Simulation summary

According to r²SCAN+DMFT at 600 K, paramagnetic, tetragonal Na2MnGe2Se6 in I4/mcm, tetragonal (geometry from r2SCAN plus rVV10 nonlocal correlation) has a calculated band gap of 2.0 eV. When Na2MnGe2Se6 (I4/mcm) is measured, the optical gap is 1.93 eV (an indirect gap, at an unstated temperature, by UV-vis-NIR spectroscopy).
At the r²SCANh level, KSbSe2 in P-1 (on the r2SCAN+rVV10 structure) shows a calculated band gap of 2.2 eV.
At the vdW-DF-cx level, klockmannite CuSe in P63/mmc shows a calculated band gap of 0.0 eV.
According to r²SCANh, sillenite-type Bi12SiO20 (at the r²SCAN equilibrium geometry) has a calculated band gap of 3.6 eV. Measurements on it find a band gap of 3.2 eV (single crystal).
According to DD-RSH-CAM with spin-orbit coupling, orthorhombic LiInS2 in Pna21, orthorhombic (at the r²SCAN equilibrium geometry) has a calculated band gap of 4.1 eV. Measurements on it find a band gap of 3.6 eV.
At the DD-RSH-CAM level, galena (PbS) in Fm-3m (on the r2SCAN+rVV10 structure) (remark: without spin–orbit coupling, which may invert its bands) shows a calculated band gap of 0.6 eV. Measurements on it find a band gap of 0.39 eV (300 K).
At the G0W0@HSE06 level, orthorhombic LaRhO3 in Pnma, orthorhombic (at the r²SCAN equilibrium geometry) shows a calculated band gap of 2.5 eV. As measured, LaRhO3 (Pnma) has a band gap of 1.6 eV (perovskite, approximate value).
According to LC-ωPBE, CsVO3 in Pbcm (on the r2SCAN structure) has a calculated band gap of 10.3 eV. Experimentally, it has an optical gap of 3.4 eV (absorption edge, approximate).
According to BLYP, cubic Y2O3 has a calculated band gap of 4.2 eV. Experimentally, Y2O3 (Ia-3) has a band gap of 5.6 eV (approximate value).
At the r²SCAN0 level, Bi2Hg3S2Cl8 in C2/m shows a calculated band gap of 5.0 eV. When it is measured, the band gap is 3.26 eV (optical measurement).
At the G0W0@HSE06 level, orthorhombic TbScO3 in Pnma, orthorhombic (at the r²SCAN equilibrium geometry) (remark: 4f levels left out) shows a calculated band gap of 7.6 eV. When TbScO3 (Pnma) is measured, the optical gap is 5.61 eV (extrapolated as a direct edge, at an unstated temperature, by spectroscopic ellipsometry, on a film).
According to vdW-DF2, tetragonal Pb2MnO4 in P-421c, tetragonal has a calculated band gap of 1.4 eV.
At the HSE06, corrected for spin-orbit coupling level, PbCuAsS3 in Pmn21 shows a calculated band gap of 1.3 eV. In the lab, it shows a band gap of 1.33 eV (295 K).
According to HSEsol, stannite Cu2CoSnS4 has a calculated band gap of 1.7 eV.
According to G0W0@HSE06, PbCl2-type SnCl2 (geometry from r2SCAN plus rVV10 nonlocal correlation) has a calculated band gap of 5.0 eV. In experiments on it, the band gap is 3.9 eV (300 K, diffuse reflectance).
According to r²SCAN0, chalcopyrite CuInSe2 in I-42d, tetragonal has a calculated band gap of 1.8 eV. Measurements on CuInSe2 (I-42d) find a band gap of 1.01 eV (tetragonal, direct).
At the HSEsol level, vacancy-ordered double perovskite Cs2SnBr6 shows a calculated band gap of 2.5 eV.
According to QSGW, cubic SrB6 in Pm-3m, cubic (HSE06-optimized structure) has a calculated band gap of 1.0 eV. In experiments on SrB6 (Pm-3m), the band gap is 1.0 eV (cubic hexaboride (CaB6 type), 20 K, ARPES).
At the B3LYP level, Ag2PdO2 in Immm shows a calculated band gap of 1.2 eV.
At the LAK level, ZnWO4 in P2/c (on the r2SCAN structure) shows a calculated band gap of 3.5 eV.
According to PBE0, monoclinic CsBi4Te6 in C2/m, monoclinic (geometry from r2SCAN plus rVV10 nonlocal correlation) has a calculated band gap of 1.2 eV. As measured, it has a band gap of 0.08 eV (approximate).
At the B3LYP level, tetragonal Sr2ZnSn2OS6 in P-421m, tetragonal shows a calculated band gap of 3.3 eV. When Sr2ZnSn2OS6 (P-421m) is measured, the band gap is 3.52 eV (tetragonal).
According to DD-RSH-CAM with spin-orbit coupling, monoclinic Ba2B6O9(OH)4 in P21, monoclinic (at the r²SCAN equilibrium geometry) has a calculated band gap of 9.7 eV.
According to r²SCANh, alpha-As2Te3 in C2/m has a calculated band gap of 0.8 eV. Experiment gives it a band gap of 1.0 eV (298 K).